Q: What does rVV10 give for arsenic sulfoiodide (AsSI) [No. 11]?
A: The average electron effective mass is 0.22 m_e.

Q: What does DFT-LDA give for ordered Ga0.75Al0.25As0.5Sb0.5 [No. 25]?
A: The lowest zone-center optical phonon frequency (negative if imaginary) is 46.50 cm-1.

Q: What does r²SCAN+D3(BJ) give for tetradymite (Bi2Te2S) [No. 166] (remark: without LO-TO splitting)?
A: The ω_max(Γ) is 204 cm-1.

Task: estimate the r²SCAN+D3(BJ) result for stibnite (antimony trisulfide).
Answer: largest Sb–ligand distance in the first coordination shell 2.835 Å

Task: estimate the HISS+SOC result for Ga5Al2SbAs6 [No. 160] (+1% axial strain in the [11-20] direction).
Answer: calculated lowest direct bandgap 0.705 eV, elastic strain energy 0.977 meV/atom and σ_uniaxial (tensile > 0) 1.303 GPa

Task: estimate the DFT-LDA result for zinc gallium selenide (ZnGa2Se4) [No. 111].
Answer: lowest zone-center optical phonon frequency (negative if imaginary) 73.77 cm-1

Q: What does TM give for Ag2AsS3 [No. 44] (under biaxial strain of -1.5% in the (100) plane) (remark: doubtful: it relaxed to a cell whose proportions differ from the given one's by over 8%)?
A: The volume per atom is 21.2 A^3/atom.

Q: What does SOGGA11 give for SrAu2Cd [No. 166]?
A: The density of states within about 0.2 eV of the Fermi energy is 0.429 states/eV per atom and the mean Fermi speed is 8.241 10⁵ m/s.

Task: estimate the HSE06 hybrid DFT result for PbIn4P4Se [No. 160] (same cell size and shape as CdIn4P4Se) (remark: without LO-TO splitting).
Answer: ω_max(Γ) 344 cm-1

Q: What does r2SCAN meta-GGA give for ZrTiO4 [I41md]?
A: The volume per atom is 11.6 A^3/atom.

Task: estimate the HSE06+BSE result for titanium dioxide (TiO2) [No. 154].
Answer: binding energy of the lowest Q = 0 exciton 1.207 eV, excitation energy of the lowest-lying bright excitonic state 3.937 eV and refractive index n at 589 nm with electron-hole interaction 2.047
When TiO2 (P42/mnm) is measured, the exciton binding is 0.004 eV (by wavelength-modulated optical absorption, on a single crystal). When TiO2 (phase not stated) is measured, the refractive index is 2.7.

Q: What does r2SCAN meta-GGA give for cubic perovskite RbZnF3 [Pm-3m]?
A: The calculated lowest direct bandgap is 6.221 eV.

Task: estimate the PET-OMat-S (machine-learned potential) result for half-Heusler TiRhSb.
Answer: volume per atom 19.4 A^3/atom

Task: estimate the MACE-MPA-0 (machine-learned potential) result for LaAuO2 [No. 166].
Answer: ΔHf -2.35 eV per atom

Task: estimate the DFT (PBEsol) result for Au2PdSn [No. 119].
Answer: room-temperature resistivity 26.1 uOhm cm

Q: What does HSE06 hybrid DFT give for ordered CdS0.2Te0.2Se0.6 [No. 1]?
A: The calculated density is 5.415 g/cm^3, the average nearest-neighbor distance is 2.626 Å, the cell length a is 6.177 Å, the cell parameter along the b axis is 7.554 Å, the c is 7.562 Å and the Te–neighbour distance averaged over the 4 closest atoms is 2.815 Å.